Ag1 Au1 Ta16 (space group C2/m, No. 12) by r2SCAN meta-GGA → lattice constant a 10.28 Å, lattice constant b 9.683 Å, lattice constant c 6.876 Å, density 16.48 g/cm³, mean distance to the nearest neighbour 2.836 Å, β of the conventional cell 109.6 °
CuNCO (space group P21/m) by HSE06+D3 → lattice constant a 3.514 Å, lattice constant b 5.683 Å, lattice constant c 5.830 Å, density 3.015 g/cm³, mean distance to the nearest neighbour 1.357 Å, β of the conventional cell 86.92 °
Al16 Cu1 Rh1 Ru6 (space group C2/m, No. 12), (001) biaxial strain, ε = +2% by r2SCAN meta-GGA → lattice constant a 10.10 Å, lattice constant b 8.577 Å, lattice constant c 8.819 Å, density 5.925 g/cm³, mean distance to the nearest neighbour 2.578 Å, shortest distance from Cu to its first shell of neighbours 2.573 Å
Ga1 Si3 Sr4 (space group Pmm2, No. 25) by r2SCAN meta-GGA → lattice constant a 4.146 Å, lattice constant b 4.790 Å, lattice constant c 11.51 Å, density 3.664 g/cm³, mean distance to the nearest neighbour 2.908 Å, shortest distance from Ga to its first shell of neighbours 2.550 Å
Al5 Pt3 Ti1 (space group Imm2, No. 44), +1% uniaxial strain parallel to [100] by r2SCAN meta-GGA → lattice constant a 4.260 Å, lattice constant b 12.46 Å, lattice constant c 5.931 Å, density 8.099 g/cm³, mean distance to the nearest neighbour 2.560 Å, shortest distance from Ti to its first shell of neighbours 2.564 Å
chalcopyrite CdGeAs2 (space group I-42d) by DFT (PBEsol) → lattice constant a 5.950 Å, lattice constant c 11.32 Å, density 5.548 g/cm³, mean distance to the nearest neighbour 2.494 Å [lab value: a = 5.943, c = 11.217 Å (chalcopyrite, 298 K), density 5.6 g/cm³ (chalcopyrite, 298 K, crystalline)]
Ge5 Sn1 (space group Cm, No. 8) by r2SCAN meta-GGA (remark: doubtful: the cell may not be fully relaxed) → lattice constant a 15.34 Å, lattice constant b 4.104 Å, lattice constant c 9.826 Å, density 5.381 g/cm³, mean distance to the nearest neighbour 2.489 Å, shortest distance from Ge to its first shell of neighbours 2.435 Å
B6 Nb5 (space group Cmmm, No. 65), (100) biaxial strain, ε = -2.4% by r2SCAN meta-GGA → lattice constant a 3.195 Å, lattice constant b 22.25 Å, lattice constant c 3.224 Å, density 7.672 g/cm³, mean distance to the nearest neighbour 2.081 Å, shortest distance from B to its first shell of neighbours 1.762 Å
Cl4 Si1 (space group I-43m, No. 217), under 1.5 GPa pressure by HSE06+D3 → lattice constant a 6.621 Å, density 1.944 g/cm³, mean distance to the nearest neighbour 2.008 Å, shortest distance from Cl to its first shell of neighbours 2.008 Å, longest distance from Cl to its first shell of neighbours 2.008 Å, change in volume -20.86 % [lab value: Cl4 Si1 (phase not stated) at ambient pressure: density 1.9 g/cm³ (solid)]
In2Si5 (space group R-3m) by DFT (PBEsol) → lattice constant a 4.267 Å, lattice constant c 25.32 Å, density 4.618 g/cm³, mean distance to the nearest neighbour 2.683 Å
MnFeCo3Ni2Pd (space group P-1) by r2SCAN meta-GGA → lattice constant a 5.087 Å, lattice constant b 5.093 Å, lattice constant c 5.093 Å, density 8.918 g/cm³, mean distance to the nearest neighbour 2.544 Å
C₆H₁₄N₄O₄Te₂ (space group P-1, No. 2) by r2SCAN+D3(BJ) → lattice constant a 6.170 Å, lattice constant b 7.797 Å, lattice constant c 8.601 Å, density 2.191 g/cm³, mean distance to the nearest neighbour 1.173 Å, shortest distance from O to its first shell of neighbours 1.210 Å
B1 In3 N4 (space group Imm2, No. 44) by r2SCAN meta-GGA → lattice constant a 3.214 Å, lattice constant b 10.46 Å, lattice constant c 6.389 Å, density 6.358 g/cm³, mean distance to the nearest neighbour 1.880 Å
K2NaYCl6 (space group R-3), +1.5% biaxial strain in the (0001) plane by HSE06 hybrid DFT → lattice constant a 7.629 Å, lattice constant c 17.94 Å, density 2.219 g/cm³, mean distance to the nearest neighbour 2.766 Å, shortest distance from Na to its first shell of neighbours 2.847 Å, longest distance from Na to its first shell of neighbours 2.847 Å
C₁₈H₂₄N₂O₄ (space group P-1, No. 2) by HSE06+D3 (remark: doubtful: two programs disagree under rVV10) → lattice constant a 5.079 Å [lab value: a = 5.226, b = 6.893, c = 12.162 Å (single crystal, 93 K, single-crystal X-ray diffraction, on the paper's own axes)]
Li2ReBr6 (space group P-31m) by r2SCAN+rVV10 (remark: not the ground state) → lattice constant a 6.539 Å, lattice constant c 6.222 Å, density 4.897 g/cm³, mean distance to the nearest neighbour 2.560 Å
Ca2CuF8 (space group C2/m), +1% biaxial strain in the (010) plane by r2SCAN meta-GGA → lattice constant a 9.575 Å, lattice constant b 7.155 Å, lattice constant c 4.483 Å, density 3.404 g/cm³, mean distance to the nearest neighbour 1.982 Å, shortest distance from Ca to its first shell of neighbours 2.252 Å
P (space group P2/m, No. 10) by r2SCAN+D3(BJ) → lattice constant a 4.484 Å, lattice constant b 3.288 Å, lattice constant c 5.560 Å, density 2.584 g/cm³, mean distance to the nearest neighbour 2.208 Å, β of the conventional cell 103.8 ° [lab value: P (cubic): density 1.83 g/cm³]
SiHI3 (space group P63), at 2 GPa by HSE06+D3 → lattice constant a 7.159 Å, lattice constant c 7.108 Å, density 4.314 g/cm³, mean distance to the nearest neighbour 2.036 Å, mean distance from the I site to its first shell of neighbours 2.417 Å
Cr1 Na2 O4 (space group R-3, No. 148), (0001) biaxial strain, ε = -1% by r2SCAN meta-GGA → lattice constant a 14.64 Å, lattice constant c 9.998 Å, density 2.610 g/cm³, mean distance to the nearest neighbour 1.822 Å, shortest distance from O to its first shell of neighbours 1.635 Å, longest distance from O to its first shell of neighbours 1.651 Å [lab value: unstrained Cr1 Na2 O4 (Cmcm): density 2.723 g/cm³ (given as specific gravity)]
Ru1 Sc1 Zn5 (space group P4/mmm, No. 123), (001) biaxial strain, ε = +2.4% by r2SCAN meta-GGA → lattice constant a 4.443 Å, lattice constant c 5.961 Å, density 6.673 g/cm³, mean distance to the nearest neighbour 2.601 Å, shortest distance from Sc to its first shell of neighbours 2.814 Å, strain normal to the (001) plane -3.407 %
Pt3PdNi4 (space group P4mm) by DFT (PBEsol) → lattice constant a 2.680 Å, lattice constant c 14.22 Å, density 15.07 g/cm³, mean distance to the nearest neighbour 2.551 Å
O8 V1 W3 (space group Immm, No. 71), -2.4% uniaxial strain parallel to [001] by r2SCAN meta-GGA → lattice constant a 5.728 Å, lattice constant b 6.801 Å, lattice constant c 6.691 Å, density 9.306 g/cm³, mean distance to the nearest neighbour 1.944 Å, shortest distance from W to its first shell of neighbours 1.960 Å
Au1 F6 Ga1 Na2 (space group C2/m, No. 12), (100) biaxial strain, ε = +1% by HSE06 hybrid DFT → lattice constant a 7.089 Å, lattice constant b 8.886 Å, lattice constant c 5.599 Å, density 4.702 g/cm³, mean distance to the nearest neighbour 1.991 Å, shortest distance from Na to its first shell of neighbours 2.271 Å
F3 Tl1 Yb1 (space group Pm-3m, No. 221) by HSE06 hybrid DFT (remark: doubtful: two programs disagree under PBEsol) → lattice constant a 4.405 Å, density 8.443 g/cm³, mean distance to the nearest neighbour 2.385 Å
Al1 Ga3 Se1 Te3 (space group Cm, No. 8), (001) biaxial strain, ε = +0.5% by HSE06+D3 → lattice constant a 6.948 Å, lattice constant b 4.016 Å, lattice constant c 17.03 Å, density 4.878 g/cm³, mean distance to the nearest neighbour 2.541 Å, shortest distance from Ga to its first shell of neighbours 2.443 Å
C2 Cr1 Mo3 N2 (space group P-6m2, No. 187) by r2SCAN meta-GGA → lattice constant a 2.849 Å, lattice constant c 11.10 Å, density 8.345 g/cm³, mean distance to the nearest neighbour 2.130 Å
Co4 Ga3 Ge1 (space group R3, No. 146) by DFT (PBEsol) → lattice constant a 6.502 Å, lattice constant c 7.840 Å, density 8.983 g/cm³, mean distance to the nearest neighbour 2.360 Å
Pd2 Pt1 Tl1 (space group P4/mmm, No. 123) by r2SCAN meta-GGA → lattice constant a 4.112 Å, lattice constant c 3.950 Å, density 15.22 g/cm³, mean distance to the nearest neighbour 2.851 Å, shortest distance from Pd to its first shell of neighbours 2.851 Å, longest distance from Pd to its first shell of neighbours 2.908 Å
Re1 S4 Se2 W2 (space group Cm, No. 8) by r2SCAN+D3(BJ) → lattice constant a 12.70 Å, lattice constant b 3.231 Å, lattice constant c 9.712 Å, density 8.271 g/cm³, mean distance to the nearest neighbour 2.421 Å, β of the conventional cell 122.2 °
α-CF₄, under 1 GPa pressure by HSE06+D3 (remark: doubtful: the pseudopotential, basis or grid may have caused an error) → lattice constant a 8.275 Å, lattice constant b 4.136 Å, lattice constant c 8.040 Å, density 2.430 g/cm³, change in volume -8.987 % [lab value: CF4 (C2/c): a = 8.435, b = 4.32, c = 8.48 Å (diffraction, on the paper's own axes)]
HfZrPt2Pd4 (space group P4/mmm) by r2SCAN meta-GGA → lattice constant a 5.626 Å, lattice constant c 4.037 Å, density 14.11 g/cm³, mean distance to the nearest neighbour 2.807 Å